Computed values

* KTaO3 (Pm-3m), temperature: 300: Boltzmann equation in r2SCAN lattice thermal conductivity (κxx + κyy + κzz)/3 at 300 K (r2SCAN, BTE) 9.43 W/mK, lattice thermal conductivity along the least conductive direction at 300 K (BTE, r2SCAN) 9.43 W/mK, ratio of maximum to minimum directional lattice thermal conductivity at 300 K from the Boltzmann transport equation with the r2SCAN functional 1.00, mean relative phonon linewidth at 300 K (BTE, r2SCAN) 2.80 %, r2SCAN BTE coherent share of κ_lat at 300 K 7.00 %; vs experiment: thermal conductivity 13.1 W/(m K) (300 K)
* Cs1 Mg1 Sb1 (P4/nmm), temperature: 300: Boltzmann equation in r2SCAN lattice thermal conductivity (κxx + κyy + κzz)/3 at 300 K (r2SCAN, BTE) 2.15 W/mK, lattice thermal conductivity along the least conductive direction at 300 K (BTE, r2SCAN) 0.80 W/mK, ratio of maximum to minimum directional lattice thermal conductivity at 300 K from the Boltzmann transport equation with the r2SCAN functional 3.54, mean relative phonon linewidth at 300 K (BTE, r2SCAN) 1.60 %, r2SCAN BTE coherent share of κ_lat at 300 K 2.00 %
* B2 ScAl, temperature: 300: Boltzmann equation in r2SCAN (remark: without scattering by electrons; metallic, and in good metals electrons carry most of the heat; the lattice part leaves out scattering by electrons, so may be too high) lattice thermal conductivity (κxx + κyy + κzz)/3 at 300 K (r2SCAN, BTE) 15.47 W/mK, lattice thermal conductivity along the least conductive direction at 300 K (BTE, r2SCAN) 15.47 W/mK, ratio of maximum to minimum directional lattice thermal conductivity at 300 K from the Boltzmann transport equation with the r2SCAN functional 1.00
* MgHgTe2 (R3m), temperature: 300: Boltzmann equation in r2SCAN+rVV10 lattice thermal conductivity (κxx + κyy + κzz)/3 at 300 K (r2SCAN, BTE) 1.52 W/mK, lattice thermal conductivity along the least conductive direction at 300 K (BTE, r2SCAN) 1.04 W/mK, ratio of maximum to minimum directional lattice thermal conductivity at 300 K from the Boltzmann transport equation with the r2SCAN functional 1.69, mean relative phonon linewidth at 300 K (BTE, r2SCAN) 5.91 %, r2SCAN BTE coherent share of κ_lat at 300 K 4.79 %
* ordered Hg0.5Cd0.5Te (I-42d), temperature: 300: Boltzmann equation in r2SCAN+rVV10 lattice thermal conductivity (κxx + κyy + κzz)/3 at 300 K (r2SCAN, BTE) 0.66 W/mK, lattice thermal conductivity along the least conductive direction at 300 K (BTE, r2SCAN) 0.66 W/mK, ratio of maximum to minimum directional lattice thermal conductivity at 300 K from the Boltzmann transport equation with the r2SCAN functional 1.01, mean relative phonon linewidth at 300 K (BTE, r2SCAN) 5.79 %, r2SCAN BTE coherent share of κ_lat at 300 K 14.77 %
* As1 La1 S1 (Pnma), temperature: 300: Boltzmann equation in r2SCAN+rVV10 lattice thermal conductivity (κxx + κyy + κzz)/3 at 300 K (r2SCAN, BTE) 5.14 W/mK, lattice thermal conductivity along the least conductive direction at 300 K (BTE, r2SCAN) 3.41 W/mK, ratio of maximum to minimum directional lattice thermal conductivity at 300 K from the Boltzmann transport equation with the r2SCAN functional 1.88, mean relative phonon linewidth at 300 K (BTE, r2SCAN) 0.78 %, r2SCAN BTE coherent share of κ_lat at 300 K 3.27 %
* CsCdAs (P4/nmm), temperature: 300: Boltzmann equation in r2SCAN+rVV10 lattice thermal conductivity (κxx + κyy + κzz)/3 at 300 K (r2SCAN, BTE) 1.73 W/mK, lattice thermal conductivity along the least conductive direction at 300 K (BTE, r2SCAN) 0.77 W/mK, ratio of maximum to minimum directional lattice thermal conductivity at 300 K from the Boltzmann transport equation with the r2SCAN functional 2.86, mean relative phonon linewidth at 300 K (BTE, r2SCAN) 3.26 %, r2SCAN BTE coherent share of κ_lat at 300 K 4.01 %